[r²SCAN+D3(BJ)] CH4N2Te in P21212, at 0.5 GPa: volume = 13 Å³ per atom
[N12] Ni4VHf3 in #123: volume = 15 Å³ per atom
[r²SCAN] YScGa6 in P4/mmm: volume = 18 Å³ per atom
[CHGNet 0.3.0 (machine-learned potential)] V2Ba3O3S4 in #173: volume = 23 Å³ per atom [measured: volume 22.12 Å³/atom (293 K, diffraction)]
[Stillinger-Weber (force field)] Hg2Cd2Se3Te in #156: volume = 29 Å³ per atom
[HSE06+D3] chlorine pentafluoride in #36 (remark: doubtful: two programs disagree under rev-vdW-DF2): volume = 14 Å³ per atom
[SevenNet-l3i5 (machine-learned potential)] MgTiCl6 in R-3: volume = 24 Å³ per atom
[HSE06] Ti2Sc2O7 in #227, under 8 GPa: volume = 10 Å³ per atom